Calculated properties

Formula	Symmetry	System	Method	Electron affinity [eV]	lab value
β-gallium oxide	C2/m	(100) face, 11.9 Å thick film	HSE06@PBE	4.44	electron affinity 4 eV (single crystal, (100) face, photoemission spectroscopy)
HgP4	P21/c	(010) surface, 13.0 Å film	HSE06@PBE	4.15	-
Sb2SSeTe	P21/m	(010) face, 4.1 Å thick film	PBE	3.47	-
Mg2H2O3	P-3m1	sheet, 1 layer	HSE06@PBE	0.86	-